{"compound": "TaNb3Ni16Al4", "space_group": "P-43m", "method": "PET-OMat-S (machine-learned potential)", "volume per atom [A^3/atom]": 12}
{"compound": "Rb6Na2Au4BiSb3", "space_group": "Cm", "method": "DFT (PBEsol)", "volume per atom [A^3/atom]": 34}
{"compound": "orthorhombic YMoO3", "space_group": "No. 62", "method": "HSE06 hybrid DFT", "remark": "not the ground state", "volume per atom [A^3/atom]": 12}
{"compound": "rhombohedral Na2WO4", "space_group": "No. 148", "observed": "Na2WO4 (Fd-3m): volume 13.59 Å³/atom (298 K, diffraction)", "method": "MACE-MPA-0 (machine-learned potential)", "volume per atom [A^3/atom]": 20}